ordered WS1.5Te0.5 in P3m1, No. 156 was studied in DFT-LDA (remark: doubtful: it includes the strain energy of another functional's geometry), where its formation energy equals -0.8 eV per atom.

manganese dioxide in P42nm, No. 102 (+0.5% uniaxial strain along [110]) was studied in GGA-PBE, where its atomic volume equals 9 Å^3/atom. Experimentally, unstrained MnO2 (P42/mnm) has a volume of 9.25 Å³/atom (diffraction).

CdGe2Br6 in P-3m1 was studied in HSE06@PBE, where its theoretical Eg^dir equals 3.088 eV.

Within PBEsol+D3(BJ), In4Te2SeS in P3m1 is found to have a formation energy of -0.3 eV per atom.

Within PBE+D3(BJ), TiSnTaS6 in P3m1, No. 156 (-1% biaxial strain in the (0001) plane) is found to have an atomic volume of 19 Å^3/atom.

Within PBE+D3(BJ), ordered WS1.25Se0.75 in P3m1, No. 156 (-2% biaxial strain in the (0001) plane) is found to have a theoretical Eg^dir of 1.589 eV.

Within PET-OMat-S (machine-learned potential), trizinc diantimonide in Pn-3m, No. 224 is found to have a formation energy of 0.1 eV per atom. Experiment gives Zn3Sb2 (phase not stated) a formation enthalpy of -30.5 kJ/mol (298 K).

Nb3Mo3PtAl in Pmm2 was studied in GGA-PBEsol, where its formation energy equals -0.3 eV per atom.

Ta3CN2 in Pmm2 (-2.4% uniaxial strain along [100]) was studied in PET-OMAD-S (machine-learned potential), where its atomic volume equals 11 Å^3/atom.

Within GGA-PBE, a sheet of MgSiSe3 is found to have an electronic density of states near the Fermi level (within about 0.2 eV) of 0.335 states/eV per atom.

PbZnS2 in P-6m2, No. 187 (at 1 GPa) was studied in GGA-PBEsol, where its theoretical Eg^dir equals 0.972 eV.

BiNbTe4 in Imma, No. 74 (+1% biaxial strain in the (010) plane) was studied in GGA-PBEsol, where its theoretical electronic band gap equals 0.0 eV.

IrCu in P-6m2, No. 187 (on the lattice of CoCu) was studied in DFT-LDA, where its electronic density of states near the Fermi level (within about 0.2 eV) equals 0.868 states/eV per atom and its ⟨vF⟩ equals 3.999 10⁵ m/s.

Within GGA-PBEsol, Mg2Pb in Fm-3m is found to have a Voigt–Reuss–Hill shear modulus of 22.60 GPa, an aggregate Young's modulus Y (VRH) of 56.76 GPa, a C11 of 64.84 GPa, a C12 of 25.70 GPa, a C44 of 24.88 GPa and a νH of 0.256. In the lab, it shows a shear modulus of 28.4 GPa (Voigt average from measured stiffnesses), a Young's modulus of 68.2 GPa, a C11 of 71.7 GPa, a C12 of 22.1 GPa, a C44 of 30.9 GPa and a Poisson's ratio of 0.21.

Within GGA-PBE, ScBSe3 in I-4m2, No. 119 (+3% biaxial strain in the (001) plane, other dimensions held) is found to have an average nearest-neighbor distance ⟨dNN⟩ of 2.377 Å, a shortest B–neighbor distance in the first coordination shell of 2.202 Å and a maximum first-shell B–neighbour separation r_max of 2.202 Å.

Within GFN1-xTB (tight binding), SiGe7 in Amm2 (+2% uniaxial strain along [010], other dimensions held) is found to have a softest optical mode frequency at q = 0 (negative if unstable) of 53.25 cm^-1.

Sn2F3I in Cmcm, No. 63 (+1% uniaxial strain along [100]) was studied in DFT-LDA (remark: doubtful), where its electron effective mass equals 0.58 m₀.

Within GGA-PBE, indium bismuthide in P4/nmm, No. 129 (+2.4% uniaxial strain along [001], other dimensions held) is found to have an average nearest-neighbor distance ⟨dNN⟩ of 3.163 Å, a shortest Bi–neighbor distance in the first coordination shell of 3.163 Å and a maximum first-shell Bi–neighbour separation r_max of 3.163 Å.

Within MACE-MPA-0 (machine-learned potential), MnSnBi in Fmmm (-2.25% biaxial strain in the (010) plane) is found to have an atomic volume of 22 Å^3/atom.

A free-standing 2D crystal of ordered GaTe0.5Se0.5 (+4.5% uniaxial strain along a shortest lattice vector) was studied in GGA-PBE (remark: doubtful), where its ionisation energy equals 5.7 eV.

TiNbN2 in C2/m (-3% biaxial strain in the (001) plane) was studied in GGA-PBE, where its electronic density of states near the Fermi level (within about 0.4 eV) equals 0.417 states/eV per atom.

Within r²SCAN, MgZnGeSb2 in P-6m2 (at 1 GPa) is found to have an electronic density of states near the Fermi level (within about 0.2 eV) of 0.348 states/eV per atom.

Within AM05, lithium metathioborate in R3m, No. 160 (at 4 GPa) is found to have an electron effective mass of 0.43 m₀.

SrFeCO2 in P4/mmm was studied in CHGNet 0.3.0 (machine-learned potential) (remark: without LO-TO splitting), where its maximum zone-center phonon frequency (no LO-TO splitting) equals 457 cm^-1.

Within r²SCAN, B19 MoIr (+2% uniaxial strain along [010]) is found to have a lattice parameter along the a axis of 4.416 Å, a lattice constant b of 2.817 Å, a c-axis lattice parameter of 4.810 Å, a ρ of 16.00 g/cm³, an average nearest-neighbor distance ⟨dNN⟩ of 2.720 Å and a shortest Mo–neighbor distance in the first coordination shell of 2.720 Å. When MoIr (Pmma) is measured, a = 4.429, b = 2.752, c = 4.804 Å (polycrystal, X-ray powder diffraction, on the paper's own axes).

TaSiC2 in Pm, No. 6 (+1% biaxial strain in the (001) plane) was studied in DFT-LDA, where its maximum first-shell Si–neighbour separation r_max equals 1.991 Å and its out-of-plane strain normal to (001) equals -0.821 %.

Within rev-vdW-DF2, MoPtSe4 in P-6m2 (at 1.5 GPa) is found to have a theoretical electronic band gap of 0.0 eV.

Within MACE-MPA-0 (machine-learned potential), FeCoNi in P3m1 (+2% uniaxial strain along [0001]) is found to have an E_strained − E_unstrained of 3.629 meV per atom and a uniaxial normal stress (compression negative) of 5.115 GPa.

Within GGA-PBEsol, rhombohedral potassium niobium oxide is found to have an atomic volume of 13 Å^3/atom. In experiments on KNbO3 (P4mm), the volume is 12.98 Å³/atom (diffraction).

HfV2C3 in C2/m, No. 12 was studied in SevenNet-l3i5 (machine-learned potential), where its softest optical mode frequency at q = 0 (negative if unstable) equals 96.37 cm^-1.

silicon carbide in P-6m2, No. 187 was studied in r²SCAN (remark: doubtful: it includes the strain energy of another functional's geometry), where its formation energy equals 1.1 eV per atom. In experiments on SiC (3C, F-43m), the formation enthalpy is -62.7 kJ/mol (298 K).

Sr3Ti2HfO9 in P4/mmm (+0.75% biaxial strain in the (001) plane) was studied in GGA-PBE, where its lattice parameter along the a axis equals 4.056 Å, its c-axis lattice parameter equals 11.93 Å, its ρ equals 5.764 g/cm³, its average nearest-neighbor distance ⟨dNN⟩ equals 2.148 Å, its shortest O–neighbor distance in the first coordination shell equals 1.927 Å and its maximum first-shell O–neighbour separation r_max equals 2.092 Å.